{"formula": "CaCo2Si2N", "sg": "I4/mmm", "xc": "r²SCAN", "density of states within about 0.2 eV of the Fermi level [states/eV per atom]": 0.588}
{"formula": "rutile vanadium dioxide", "case": "at 4.5 GPa", "xc": "r²SCAN", "net magnetic moment [μB per atom]": 0.3}
{"formula": "TiMoNiAl", "sg": "F-43m", "xc": "HSE", "remark": "without LO-TO splitting", "highest zone-center phonon frequency [cm⁻¹]": 322}
{"formula": "Sc3ZnAl3Si2", "sg": "P-62m", "xc": "r²SCAN", "density of states within about 0.2 eV of the Fermi level [states/eV per atom]": 0.482}
{"formula": "Sr2ZnTe2F2", "sg": "P-4m2", "case": "+3.6% biaxial strain in the (100) plane", "xc": "r²SCAN", "lowest optical phonon at the zone centre (negative if imaginary) [cm⁻¹]": 57.99, "mean electronic relative permittivity": 5.130, "long-wavelength refractive index (mean over directions)": 2.265}
{"formula": "ZnBeSe2", "sg": "I-42d", "case": "+4.5% shear strain between [110] and [001]", "xc": "CHGNet 0.3.0 (machine-learned potential)", "energy relative to the unstrained cell [meV/atom]": 2.985, "shear stress [GPa]": 1.096}
{"formula": "CuAu-ordered Al0.5Ga0.5N", "xc": "LDA", "remark": "doubtful: it includes the strain energy of another functional's geometry", "energy of mixing from AlN and GaN in the F-43m structure [meV/atom]": 0.886}
{"formula": "Cs2KRbCa4Sb4", "sg": "I4mm", "case": "-1.5% uniaxial strain along [100]", "xc": "AK13", "theoretical smallest direct gap [eV]": 2.867}
{"formula": "CeCoIrGe2", "sg": "I-4m2", "xc": "PET-OMat-S (machine-learned potential)", "shear modulus (Hill average) [GPa]": 67.22, "Young's modulus (Hill average) [GPa]": 171.2, "elastic constant C11 [GPa]": 196.7, "elastic constant C12 [GPa]": 86.45, "elastic constant C13 [GPa]": 93.26, "elastic constant C33 [GPa]": 196.1}
{"formula": "pyrite-type PtSb2", "sg": "Pa-3", "case": "-2.25% biaxial strain in the (001) plane, other dimensions held", "xc": "SevenNet-0 (machine-learned potential)", "remark": "without LO-TO splitting", "highest zone-center phonon frequency [cm⁻¹]": 170, "measured": "unstrained PtSb2 (Pa-3): highest zone-centre phonon 202 cm⁻¹ (single crystal, 295 K, far-infrared reflectivity)"}
{"formula": "RuC2", "sg": "Immm", "xc": "r2SCAN+rVV10", "volume [Å³ per atom]": 9}
{"formula": "BeZn3S4", "sg": "Amm2", "xc": "r²SCAN", "density [g/cm³]": 3.794, "mean distance to the nearest neighbour [Å]": 2.225, "lattice constant a [Å]": 3.718, "lattice constant b [Å]": 7.440, "lattice constant c [Å]": 10.55, "mean distance from the Be site to its 4 nearest neighbours [Å]": 2.178}
{"formula": "ZrTa3Ge4Te4", "sg": "I4mm", "xc": "GGA-PBEsol", "density of states within about 0.4 eV of the Fermi level [states/eV per atom]": 0.424}
{"formula": "TaPd2Al", "sg": "Cmmm", "xc": "PET-OMAD-S (machine-learned potential)", "volume [Å³ per atom]": 15}
{"formula": "Ta2Mo", "sg": "P4/mmm", "xc": "r²SCAN", "lattice constant a [Å]": 3.235, "lattice constant c [Å]": 9.805, "density [g/cm³]": 14.82, "mean distance to the nearest neighbour [Å]": 2.787, "mean distance from Ta to its 8 nearest neighbours [Å]": 2.826}
{"formula": "Rb2Te5", "sg": "C2/m", "case": "on the lattice of Cs2Te5", "xc": "HSEsol", "theoretical band gap [eV]": 1.0}